{"formula": "Mo5O14Cl2", "sg": "Cm", "xc": "r²SCAN+rVV10", "K_0 [GPa]": 39}
{"formula": "Sn8SeS7", "sg": "R3, no. 146", "xc": "r²SCAN+rVV10", "K_0 [GPa]": 20}
{"formula": "CuO", "sg": "P4_2/m, no. 84", "xc": "r²SCAN+U", "mean atomic volume [Å3/atom]": 10.0, "lab value": "CuO (C2/c): volume 10.13 Å³/atom (diffraction)"}
{"formula": "BaZn2P2", "sg": "I4/mmm, no. 139", "xc": "HSEsol", "net magnetic moment μ [μB per atom]": 0.00}
{"formula": "HfAgSn2", "sg": "C2, no. 5", "case": "without spin polarization", "xc": "r2SCAN", "calculated density [g cm⁻³]": 10.23, "cohesive energy (E_coh) [eV/atom]": 4.08, "DOS(E_F) [per eV per atom]": 0.365}
{"formula": "Ta2MoC2", "sg": "I4/mmm, no. 139", "xc": "r2SCAN", "mean atomic volume [Å3/atom]": 12.1}
{"formula": "ZnSnSb2", "sg": "Pmma", "case": "(011) surface", "xc": "r²SCAN+rVV10", "surface energy [J/m^2]": 0.62}
{"formula": "NbCo2CdP3", "sg": "Amm2, no. 38", "xc": "r²SCAN+rVV10", "calculated density [g cm⁻³]": 6.79, "E_compound − E_competing phases [meV/atom]": 206, "cohesive energy (E_coh) [eV/atom]": 4.52, "DOS(E_F) [per eV per atom]": 0.50}